AsIn3PSb (P3m1) / DFT (r2SCAN) / VRH shear modulus G: 25.98 GPa / E_Hill: 67.25 GPa / c11: 92.89 GPa / c12: 38.75 GPa / c13: 30.45 GPa / c33: 105.1 GPa
LaYAl2 (Amm2) / hybrid DFT (HSE06) (remark: doubtful: it includes the strain energy of another functional's geometry) / ΔHf: -0.48 eV per atom
NbRh (P4/mmm) / SevenNet-l3i5 (machine-learned potential) / volume: 16.1 Å³ per atom [observed: volume 15.38 Å³/atom (diffraction)]
B2 CoFe (Pm-3m), -2.4% biaxial strain in the (110) plane / MACE-MPA-0 (machine-learned potential) / E(ε) − E(0): 19.20 meV/atom / mean in-plane normal stress in the tension-positive convention: -11.49 GPa